[MACE-MPA-0 (machine-learned potential)] Cd1 O3 Sn1 (space group R32, No. 155): formation energy = -1.55 eV per atom
[PBE] Br5 Cl1 Cr1 Ti1, sheet (remark: doubtful: it includes the strain energy of another functional's geometry): formation energy = -1.16 eV per atom
[PBE+D3(BJ)] SnHgSeTe (space group R3m), sheet, 1 layer: formation energy = 0.00 eV per atom
[PBE] Fe1 Ge2 Mn1 (space group P2₁, No. 4): formation energy = -0.10 eV per atom
[rev-vdW-DF2] Cd1 I4 Sn1 (space group C2/m, No. 12): formation energy = -0.84 eV per atom
[MACE-MPA-0+D3(BJ) (machine-learned potential)] Pt1 S4 Sn1 (space group P2/m, No. 10): formation energy = -0.50 eV per atom
[LDA] Nb1 S6 W2 (space group Cm, No. 8), sheet, 1 layer (remark: doubtful: it includes the strain energy of another functional's geometry): formation energy = -1.02 eV per atom
[LDA] SnSi7Ge7C (space group R3m): formation energy = 0.15 eV per atom
[PBEsol] Hf3VO8 (space group C2/m): formation energy = -3.24 eV per atom
[r2SCAN+D3(BJ)-ATM] ZnAl2O4 spinel (space group Fd-3m): formation energy = -2.92 eV per atom; vs experiment: formation enthalpy -493.6 kcal/mol (gahnite, 298 K)
[PET-OMAD-S (machine-learned potential)] N2 Nb1 Ta1 (space group P6̄, No. 174): formation energy = -1.31 eV per atom
[PET-OMat-S (machine-learned potential)] As1 Cl1 K2 Na2 (space group Pmn2₁, No. 31): formation energy = -0.87 eV per atom
[PBE+D3] Ag1 Br4 Ga1 (space group C2/m, No. 12) (remark: doubtful: it includes the strain energy of another functional's geometry): formation energy = -0.79 eV per atom
[rev-vdW-DF2] Co1 Pt1 Si4 (space group R3̄m, No. 166) (remark: doubtful: it includes the strain energy of another functional's geometry): formation energy = -0.44 eV per atom
[SevenNet-0 (machine-learned potential)] Al1 As1 Ga1 P1 (space group Cm, No. 8): formation energy = -0.49 eV per atom
[PBEsol] wurtzite MgTe (space group P63mc): formation energy = -0.82 eV per atom; vs experiment: formation enthalpy -208 kJ/mol (powder, tabulated experimental enthalpy)